Simulation summary

Zr3TaC4 [Pm-3m]
functional: r2SCAN
remark: doubtful
G_Hill: 196.2 GPa

Ga5AlPAs5 [Pm]
functional: PET-OMat-S (machine-learned potential)
G_Hill: 40.12 GPa
E_Hill: 99.43 GPa
ν_H: 0.239
Vickers hardness (empirical model): 6.058 GPa
speed of sound (longitudinal, polycrystalline): 5.017 km/s
transverse wave speed c_T in a polycrystalline solid: 2.938 km/s

TaTi2VO8 [Cm]
functional: PET-OMat-S+D3(BJ) (machine-learned potential)
G_Hill: 60.43 GPa
E_Hill: 162.6 GPa
ν_H: 0.346
speed of sound (longitudinal, polycrystalline): 7.163 km/s
transverse wave speed c_T in a polycrystalline solid: 3.478 km/s
θ_D^el: 499.8 K

willemite-II Si3N4
functional: vdW-DF
G_Hill: 151.7 GPa
E_Hill: 374.3 GPa
E − E(P63/m): 87.82 meV/atom
expt.: Si3N4 (P63/m): shear modulus = 120 GPa (ceramic, 298 K, hot-pressed with MgO sintering aid); Si3N4 (hexagonal): Young's modulus = 320 GPa (ceramic)

GeSi5 [P3m1]
functional: r2SCAN
G_Hill: 67.54 GPa
E_Hill: 163.4 GPa
elastic tensor component C11: 192.2 GPa
elastic tensor component C12: 49.86 GPa
elastic tensor component C13: 39.79 GPa

cubic double perovskite Cs2NaBiF6
functional: PET-OMat-S (machine-learned potential)
G_Hill: 15.60 GPa
E_Hill: 39.94 GPa
elastic tensor component C11: 49.92 GPa
elastic tensor component C12: 20.52 GPa
elastic tensor component C44: 16.23 GPa
ν_H: 0.280

Ba2TiPbO6 [P4/mmm]
functional: MACE-MPA-0 (machine-learned potential)
G_Hill: 73.32 GPa
E_Hill: 185.6 GPa
elastic tensor component C11: 235.4 GPa
elastic tensor component C12: 81.03 GPa
elastic tensor component C13: 83.55 GPa
elastic tensor component C33: 221.7 GPa

TiSnS4 [P3m1]
functional: PET-OMAD-S+D3(BJ) (machine-learned potential)
G_Hill: 27.31 GPa
E_Hill: 69.04 GPa
elastic tensor component C11: 142.8 GPa
elastic tensor component C12: 37.40 GPa
elastic tensor component C13: 18.13 GPa
elastic tensor component C33: 56.53 GPa

InScN2 [P3m1]
functional: SevenNet-0 (machine-learned potential)
G_Hill: 43.41 GPa
E_Hill: 117.4 GPa
elastic tensor component C11: 201.8 GPa
elastic tensor component C12: 111.6 GPa
elastic tensor component C13: 105.7 GPa
elastic tensor component C33: 154.9 GPa

TiCoBi [F-43m]
functional: PET-OMat-S (machine-learned potential)
G_Hill: 58.12 GPa
E_Hill: 151.0 GPa
elastic tensor component C11: 230.2 GPa
elastic tensor component C12: 72.27 GPa
elastic tensor component C44: 47.26 GPa
ν_H: 0.299

LiBr [F-43m]
functional: PBEsol
G_Hill: 6.16 GPa
E_Hill: 16.84 GPa
energy relative to the rock-salt phase: 18.49 meV/atom
ν_H: 0.367
speed of sound (longitudinal, polycrystalline): 3.151 km/s
expt.: LiBr (Fm-3m): longitudinal speed of sound = 3.62 km/s (at 298 K); LiBr (NaCl structure, Fm-3m): Young's modulus = 37.67 GPa (polycrystal, 298 K, Voigt-Reuss-Hill average of single-crystal constants, from single-crystal elastic constants), Poisson's ratio = 0.255 (polycrystal, 298 K, Voigt-Reuss-Hill average of single-crystal constants, from single-crystal elastic constants); LiBr (rock salt, Fm-3m): shear modulus = 14.7 GPa (300 K, Hill average of single-crystal elastic constants, ultrasonic pulse)

Ag4Cu5Sn2Sb [Cm]
functional: PET-MAD-S 1.6 (machine-learned potential)
remark: doubtful: it relaxed to a cell whose proportions differ from the given one's by over 8%
G_Hill: 16.45 GPa
E_Hill: 46.75 GPa
ν_H: 0.421
speed of sound (longitudinal, polycrystalline): 3.589 km/s
transverse wave speed c_T in a polycrystalline solid: 1.327 km/s
θ_D^el: 176.5 K

WRu11 [R32]
functional: PET-MAD-S 1.6 (machine-learned potential)
G_Hill: 139.8 GPa
E_Hill: 356.0 GPa
elastic tensor component C11: 447.3 GPa
elastic tensor component C12: 177.3 GPa
elastic tensor component C13: 142.5 GPa
elastic tensor component C33: 537.0 GPa

KBaI3 [P4/mbm]
functional: PW91
G_Hill: 3.40 GPa
E_Hill: 9.37 GPa
elastic tensor component C11: 15.84 GPa
elastic tensor component C12: 14.77 GPa
elastic tensor component C13: 4.78 GPa

SrHfMn2Ga10 [Pmmm]
functional: MACE-MPA-0 (machine-learned potential)
G_Hill: 41.84 GPa
E_Hill: 102.7 GPa

ZnSe
functional: PBEsol
G_Hill: 29.37 GPa
E_Hill: 76.69 GPa
elastic tensor component C11: 89.99 GPa
elastic tensor component C12: 53.61 GPa
elastic tensor component C44: 40.50 GPa
expt.: shear modulus = 29.1 GPa, Young's modulus = 70 GPa (polycrystal, CVD), C11 = 81 GPa (298 K), C12 = 48.81 GPa (cubic, single crystal, 298 K), C44 = 40 GPa